First-principles data

Task: estimate the r2SCAN result for Ga$_{4}$SbP$_{3}$ [P$\bar{4}$3m, cubic].
Answer: formation enthalpy -0.39 eV per atom

Q: What does SCAN give for ZnGeO3 [C2/m] (remark: doubtful: it includes the strain energy of another functional's geometry)?
A: The formation enthalpy is -1.73 eV per atom.

Task: estimate the PBE result for RhCuAl4 [I422] (remark: doubtful: it includes the strain energy of another functional's geometry).
Answer: formation enthalpy -0.42 eV per atom

Task: estimate the LDA result for 2H-VS$_{2}$ (remark: doubtful).
Answer: formation enthalpy -1.17 eV per atom

Task: estimate the MACE-MPA-0 (machine-learned potential) result for Hf2VS6 [C2/m] (remark: doubtful: it includes the strain energy of another functional's geometry).
Answer: formation enthalpy -1.27 eV per atom

Task: estimate the PET-OMat-S+D3(BJ) (machine-learned potential) result for Sc3InGa2N6 [C2].
Answer: formation enthalpy -1.05 eV per atom

Task: estimate the PBEsol result for TiSnS$_{4}$ [Imma, orthorhombic].
Answer: formation enthalpy -0.83 eV per atom

Task: estimate the AM05 result for CaBi$_{2}$ [Cmcm, orthorhombic].
Answer: formation enthalpy -0.60 eV per atom

Q: What does rSCAN give for Ta$_{4}$NbVN$_{6}$ [P$\bar{6}$, hexagonal] (remark: doubtful: it includes the strain energy of another functional's geometry)?
A: The formation enthalpy is -1.31 eV per atom.

Task: estimate the PBE+D3(BJ) result for CuP2 [P21/c] (remark: doubtful: it includes the strain energy of another functional's geometry).
Answer: formation enthalpy -0.12 eV per atom
When it is measured, the formation enthalpy is -29 kcal/mol (298 K).

Q: What does PBEsol give for rock-salt TiC [Fm-3m]?
A: The formation enthalpy is -0.91 eV per atom.
As measured, TiC (Fm-3m) has a formation enthalpy of -186 kJ/mol, or -0.9639 eV/atom (298 K, calorimetry).

Q: What does optB88-vdW give for CdZnSeTe [R3m]?
A: The formation enthalpy is -0.55 eV per atom.

Q: What does SevenNet-l3i5 (machine-learned potential) give for Na$_{2}$Li$_{2}$BaSr$_{3}$H$_{12}$ [P$\bar{4}$m2, tetragonal]?
A: The formation enthalpy is -0.37 eV per atom.

Task: estimate the LDA result for B$_{6}$P [R$\bar{3}$m, rhombohedral].
Answer: formation enthalpy -0.30 eV per atom
Experiment gives it a formation enthalpy of -129.7 kJ/mol, or -0.19204 eV/atom (298 K, from white phosphorus; uncertainty up to 25 kcal/mol; assumed Debye temperature used, vapour equilibrium).

Q: What does LDA give for PbSi$_{5}$Ge$_{6}$ [Cm, monoclinic] (remark: doubtful: it includes the strain energy of another functional's geometry)?
A: The formation enthalpy is 0.10 eV per atom.

Task: estimate the r2SCAN result for In$_{3}$GaSb$_{4}$ [P$\bar{4}$3m, cubic].
Answer: formation enthalpy -0.23 eV per atom

Task: estimate the PET-MAD-S 1.6 (machine-learned potential) result for Ru$_{2}$Pt [Immm, orthorhombic].
Answer: formation enthalpy 0.03 eV per atom

Task: estimate the PBE result for InAl$_{2}$P$_{2}$As [P3m1, trigonal] (remark: doubtful: it includes the strain energy of another functional's geometry).
Answer: formation enthalpy -0.45 eV per atom

Q: What does WC give for FeB-type TiSi [Pnma, orthorhombic] (remark: doubtful: it includes the strain energy of another functional's geometry)?
A: The formation enthalpy is -0.82 eV per atom.
When TiSi (Pnma) is measured, the formation enthalpy is -143 kJ/mol (mass spectrometry).

Task: estimate the rVV10 result for W$_{2}$Nb$_{2}$SeS$_{3}$Te$_{4}$ [P3m1, trigonal].
Answer: formation enthalpy -0.49 eV per atom

Task: estimate the PBEsol result for LiCdPtSn [F$\bar{4}$3m, cubic].
Answer: formation enthalpy -0.50 eV per atom

Q: What does LDA give for a 2D slab of GeSb$_{2}$Te$_{4}$ [R3m, rhombohedral] (1 layer)?
A: The formation enthalpy is -0.06 eV per atom.

Task: estimate the MACE-MPA-0 (machine-learned potential) result for Y$_{3}$Sc$_{5}$N$_{8}$ [Cmm2, orthorhombic].
Answer: formation enthalpy -1.83 eV per atom

Task: estimate the PBEsol result for YScTa2O8 [P2].
Answer: formation enthalpy -3.31 eV per atom